{"formula": "HfTi2VO8", "sg": "Cmmm", "xc": "DFT-LDA", "lattice constant a [Å]": 6.483, "lattice constant b [Å]": 6.504, "lattice constant c [Å]": 5.932}
{"formula": "Hf2ZrSi3N8", "sg": "P1", "xc": "DFT (PBEsol)", "lattice constant a [Å]": 5.730, "lattice constant b [Å]": 5.735, "lattice constant c [Å]": 5.752}
{"formula": "AlB2-type TaB2", "sg": "P6/mmm", "lab value": "a = 3.1, c = 3.3 Å (hexagonal)", "xc": "r2SCAN meta-GGA", "lattice constant a [Å]": 3.094, "lattice constant c [Å]": 3.308}
{"formula": "Sc2In", "case": "thin (10-10)-oriented layer, ~9 Å thick", "xc": "DFT (PBEsol)", "lattice constant a [Å]": 4.988, "lattice constant b [Å]": 6.195, "mean distance to the nearest neighbour [Å]": 2.925, "height between the outermost atoms [Å]": 7.243}
{"formula": "TaVWN3", "sg": "P-6", "case": "Nb atom occupying a Ta lattice site, 25% Nb-doped", "xc": "r2SCAN meta-GGA", "lattice constant a [Å]": 5.098, "lattice constant c [Å]": 2.815, "mean distance from the doped site to its 6 nearest neighbours [Å]": 2.146, "change in volume per atom [%]": -0.018}
{"formula": "D022 TiAl3", "sg": "I4/mmm", "case": "Nb substituting for Ti, 1 in 9", "xc": "r2SCAN meta-GGA", "lattice constant a [Å]": 3.821, "lattice constant c [Å]": 8.567, "mean distance from the doped site to its 12 nearest neighbours [Å]": 2.824, "change in volume per atom [%]": 0.082}
{"formula": "ordered AlSb0.75As0.25", "sg": "P-43m", "case": "Si atom occupying a Sb lattice site, 1 out of 12", "xc": "DFT (PBEsol)", "lattice constant a [Å]": 6.015, "mean distance from the doped site to its 4 nearest neighbours [Å]": 2.441, "change in volume per atom [%]": -1.571}
{"formula": "HfSn2GeO8", "sg": "Cmm2", "case": "Ga substituting for Sn (site 1 of 2), 1 in 4", "xc": "DFT (PBE)", "lattice constant a [Å]": 6.676, "lattice constant b [Å]": 6.729, "lattice constant c [Å]": 6.259, "mean distance from the doped site to its 6 nearest neighbours [Å]": 2.038, "change in volume per atom [%]": -1.656}
{"formula": "Ti2MoAl", "sg": "Fm-3m", "xc": "DFT (PBEsol)", "lattice constant a [Å]": 6.287}
{"formula": "InBP2", "sg": "R3m", "xc": "DFT (PBEsol)", "lattice constant a [Å]": 3.628, "lattice constant c [Å]": 18.80}
{"formula": "Al2NP", "sg": "P3m1", "xc": "DFT (PBEsol)", "lattice constant a [Å]": 3.460, "lattice constant c [Å]": 5.764}
{"formula": "Ni", "case": "(11-20) film, about 8 Å thick", "xc": "DFT (PBE)", "lattice constant a [Å]": 4.080, "lattice constant b [Å]": 4.304, "mean distance to the nearest neighbour [Å]": 2.385, "height between the outermost atoms [Å]": 5.990}
{"formula": "ordered WSe1.25Te0.75", "sg": "P3m1", "case": "P atom occupying a Se lattice site (site 2 of 5), 6.67% P-doped", "xc": "PBE+D3(BJ)", "lattice constant a [Å]": 3.362, "lattice constant c [Å]": 26.08, "mean distance from the doped site to its 3 nearest neighbours [Å]": 2.408, "change in volume per atom [%]": -0.613}
{"formula": "ordered Ga0.6Al0.4P0.6As0.4", "sg": "R3m", "xc": "DFT-LDA", "lattice constant a [Å]": 3.882, "lattice constant c [Å]": 47.59, "density [g/cm³]": 4.057, "mean distance to the nearest neighbour [Å]": 2.362, "shortest distance between two atoms [Å]": 2.332}
{"formula": "Be2Zn3S2Te3", "sg": "Cm", "xc": "DFT (PBE)", "lattice constant a [Å]": 6.974, "lattice constant b [Å]": 4.041, "lattice constant c [Å]": 16.59, "density [g/cm³]": 4.742, "mean distance to the nearest neighbour [Å]": 2.354, "mean distance from S to its nearest neighbour [Å]": 2.077}
{"formula": "ordered IrSi0.25Ge0.75", "sg": "R3", "xc": "DFT (PBEsol)", "lattice constant a [Å]": 6.871, "lattice constant c [Å]": 8.270}
{"formula": "Cu2FeSnS4", "sg": "Fmm2", "case": "Pd atom occupying a Cu lattice site, 1 out of 8", "xc": "DFT (PBEsol)", "lattice constant a [Å]": 7.606, "lattice constant b [Å]": 7.616, "lattice constant c [Å]": 10.53, "mean distance from the doped site to its 4 nearest neighbours [Å]": 2.354, "change in volume per atom [%]": 0.356}
{"formula": "Ta2TiGe2Si4", "sg": "C222", "xc": "DFT (PBE)", "lattice constant a [Å]": 4.825, "lattice constant b [Å]": 8.412, "lattice constant c [Å]": 6.686, "density [g/cm³]": 8.168, "mean distance to the nearest neighbour [Å]": 2.599, "shortest distance between two atoms [Å]": 2.567}
{"formula": "WC", "case": "(11-20) film, about 9 Å thick", "xc": "DFT (PBE)", "lattice constant a [Å]": 5.411, "lattice constant b [Å]": 5.998, "mean distance to the nearest neighbour [Å]": 1.993, "height between the outermost atoms [Å]": 8.086}
{"formula": "TlInP2S7", "sg": "C2", "xc": "DFT (PBE)", "lattice constant a [Å]": 8.916, "lattice constant b [Å]": 10.17, "lattice constant c [Å]": 6.858}
{"formula": "ordered Si0.375Ge0.625", "sg": "Cm", "case": "Sb atom occupying a Si lattice site (next to 1 Ge and 3 Si), 8.33% Sb-doped", "xc": "DFT (PBEsol)", "lattice constant a [Å]": 14.68, "lattice constant b [Å]": 4.004, "lattice constant c [Å]": 6.842, "mean distance from the doped site to its 4 nearest neighbours [Å]": 2.605, "change in volume per atom [%]": 2.173}
{"formula": "Mg4ZnO5", "sg": "Immm", "xc": "DFT (PBEsol)", "lattice constant a [Å]": 2.989, "lattice constant b [Å]": 4.221, "lattice constant c [Å]": 14.93}
{"formula": "RbPbI3", "sg": "Pnma", "lab value": "a = 10.259, b = 4.768, c = 17.358 Å (orthorhombic NH4CdCl3 type (delta), 300 K, Pnma setting, neutron powder diffraction, on the paper's own axes)", "xc": "DFT (PBEsol)", "lattice constant a [Å]": 10.29, "lattice constant b [Å]": 4.730, "lattice constant c [Å]": 17.25, "density [g/cm³]": 5.332, "mean distance to the nearest neighbour [Å]": 3.275, "shortest distance between two atoms [Å]": 3.080}
{"formula": "Ba3SSe2", "sg": "P-6m2", "xc": "DFT (PBE)", "lattice constant a [Å]": 4.584, "lattice constant c [Å]": 23.64}
{"formula": "ordered In0.25Ga0.25Al0.5P", "sg": "R3m", "xc": "DFT (PBEsol)", "lattice constant a [Å]": 3.932, "lattice constant c [Å]": 38.61, "density [g/cm³]": 3.493, "mean distance to the nearest neighbour [Å]": 2.379, "shortest distance between two atoms [Å]": 2.352}
{"formula": "Rb3Cl2Br", "sg": "P-6m2", "case": "S atom occupying a Br lattice site, 1 out of 4", "xc": "DFT (PBE)", "lattice constant a [Å]": 4.645, "lattice constant c [Å]": 12.56, "mean distance from the doped site to its 6 nearest neighbours [Å]": 3.441, "change in volume per atom [%]": -0.622}
{"formula": "WSiC2", "sg": "P3m1", "case": "vanadium atom occupying a W lattice site (site 2 of 2), 1 out of 8", "xc": "r2SCAN meta-GGA", "lattice constant a [Å]": 3.101, "lattice constant c [Å]": 10.99, "mean distance from the doped site to its 4 nearest neighbours [Å]": 1.961, "change in volume per atom [%]": -0.634}
{"formula": "Co2B", "sg": "I4/mcm", "case": "Se atom occupying a B lattice site, 1 out of 8", "xc": "DFT (PBE)", "lattice constant a [Å]": 5.064, "lattice constant c [Å]": 4.325, "mean distance from the doped site to its 10 nearest neighbours [Å]": 2.322, "change in volume per atom [%]": 5.662}
{"formula": "AuSb2", "sg": "Pa-3", "case": "Sn atom occupying a Sb lattice site, 12.5% Sn-doped", "xc": "DFT (PBEsol)", "lattice constant a [Å]": 6.660, "mean distance from the doped site to its 4 nearest neighbours [Å]": 2.789, "change in volume per atom [%]": -0.503}
{"formula": "InGaAlAs3", "sg": "Imm2", "xc": "r2SCAN meta-GGA", "lattice constant a [Å]": 4.105, "lattice constant b [Å]": 4.111, "lattice constant c [Å]": 17.48}
{"formula": "TaSiC2", "sg": "P3m1", "case": "N atom occupying a C lattice site (next to 3 Si and 1 Ta), with 5.56% nitrogen and +4.5% equibiaxial strain parallel to (0001) in the ordered crystal's frame", "xc": "DFT (PBE)", "lattice constant a [Å]": 3.365, "lattice constant c [Å]": 5.415, "mean distance from the doped site to its 4 nearest neighbours [Å]": 2.077, "change in volume per atom [%]": 0.258}
{"formula": "ordered LiTa0.5Nb0.5O3", "sg": "R3", "case": "Sn atom occupying a Ta lattice site, 1 out of 4", "xc": "r2SCAN meta-GGA", "lattice constant a [Å]": 5.139, "lattice constant c [Å]": 13.91, "mean distance from the doped site to its 6 nearest neighbours [Å]": 2.053, "change in volume per atom [%]": 0.606}